First-principles data

crystal	space group	system	method	result	measured
InRhF6	C2/m	-	r²SCAN+rVV10	E$_{hull}$ 79 meV atom⁻¹; cohesive energy (E$_{coh}$) 3.98 eV/atom; density ρ 5.34 g/cm^3	-
ZnBeTe$_{2}$	P-4m2	-	r²SCAN shifted to the HSE06 gap with spin–orbit coupling	n$_{∞}$ 2.68; electronic part of the relative permittivity (ε$_{el}$) 7.20; n(589 nm) 2.89; static electronic birefringence 0.019; Δn(589 nm) 0.017; threshold energy for direct absorption of 1 per micrometer 2.88 eV	-
Fr$_{2}$O	R-3m	-	r²SCAN+rVV10	energy offset between the first and second valence bands 0.10 eV	-
KFeGe2O6	C2/c	-	r²SCAN+U	effective mass of holes in the b direction 5.4 m₀; m$_{h}$ at 10° to [100] 5.6 m₀; hole effective mass at 10° from the c* axis 23 m₀	-
Sr$_{2}$Cu$_{2}$TeO$_{6}$Br$_{2}$	P2$_{1}$/c	-	r²SCAN+U	computed min. direct gap 2.25 eV; computed band gap including spin-orbit coupling 2.23 eV	-
Na₉GdGe₄S₁₂	C2, monoclinic	155Gd Mössbauer spectrum	r2SCAN meta-GGA	Gd IS (vs. SmPd$_{3}$ source) 0.49 mm/s; Gd quadrupole coupling constant -2.48 mm/s; principal component of the electric field gradient at the gadolinium site -5.64 ×10²¹ V/m²; EFG asymmetry (Gd) 0.74	-
Sr$_{3}$Ce$_{2}$ZrP$_{6}$	C2/m	-	r²SCAN+rVV10	electron effective mass at 18° from the normal to the ab plane 0.98 m₀; electron effective mass m$_{e}$* along the b direction 1.3 m₀; m$_{e}$* (18° from [100]) 1.5 m₀	-
BaLa$_{2}$CuO$_{5}$	I4cm	-	r²SCAN+U	average QTAIM atomic volume of Ba 23.4 Å³; average QTAIM atomic volume of La 17.4 Å³; average QTAIM atomic volume of Cu 11.2 Å³; average QTAIM atomic volume of O 13.7 Å³	-
Tl$_{3}$IClF	P2$_{1}$/m	-	r²SCAN+rVV10	E$_{hull}$ 10 meV atom⁻¹; cohesive energy (E$_{coh}$) 3.05 eV/atom; density ρ 7.35 g/cm^3; ΔH$_{f}$ (incl. SOC) -1.180 eV/atom	-
Ba2TaMoN5	Cmc21	-	r²SCAN with spin–orbit coupling	hole-band spin splitting 43 meV; energy separation of the spin-split conduction bands 15 meV; conduction-band spin-splitting coefficient α 0.35 eV Å	-
Zr2RuGa8	P4/mmm	-	r2SCAN meta-GGA	average QTAIM atomic volume of Zr 14.9 Å³; average QTAIM atomic volume of Ru 18.8 Å³; average QTAIM atomic volume of Ga 17.2 Å³	-
LiAmW$_{2}$O$_{8}$	P2/c	-	HSE06 hybrid DFT	computed min. direct gap 3.03 eV	-
KUCl$_{4}$	C2/c	-	r²SCAN+U	E$_{hull}$ 93 meV atom⁻¹; density ρ 3.87 g/cm^3	-
MgPd$_{2}$Ga$_{5}$	Immm	-	r2SCAN meta-GGA	Fermi-level density of states 0.31 per eV per atom	-
RbLiCdS2	I-4m2	-	HSE06 hybrid DFT	computed bandgap energy 3.06 eV	-
cubic Hf$_{3}$N$_{4}$	-	-	r2SCAN meta-GGA	bulk modulus of elasticity 216 GPa	bulk modulus = 227 GPa (powder, compression measurements)